First-principles data

crystal & space group & theory & result & measured \\
\hline
TlYTe$_{2}$ & No. 166 & DFT (r2SCAN) & enthalpy of formation -1.26 eV atom⁻¹ & - \\
Au$_{2}$TcI$_{6}$ & No. 148 & r2SCAN+rVV10 & theoretical minimum direct band gap 0.50 eV & - \\
AcNiO$_{2}$F & No. 140 & r2SCAN+U & theoretical density 8.70 g/cc; signed distance to the hull of all other phases (positive above) 165 meV per atom & - \\
double perovskite Ca$_{2}$FeReO$_{6}$ & - & DFT (r2SCAN) & maximum on-site magnetic moment 3.73 μB; saturation magnetic polarisation J$_{s}$ 0.31 T; modulus of the electron spin polarization P(E$_{F}$) 100 %; energy gain of the FM state over the most stable alternative spin configuration 28 meV per magnetic atom & ordered moment 4.2 μB (monoclinic double perovskite, low-temperature phase 2, for Fe, 2 K, neutron powder diffraction), saturation moment per atom 0.22 μB (double perovskite, 4.2 K, at 5 T) \\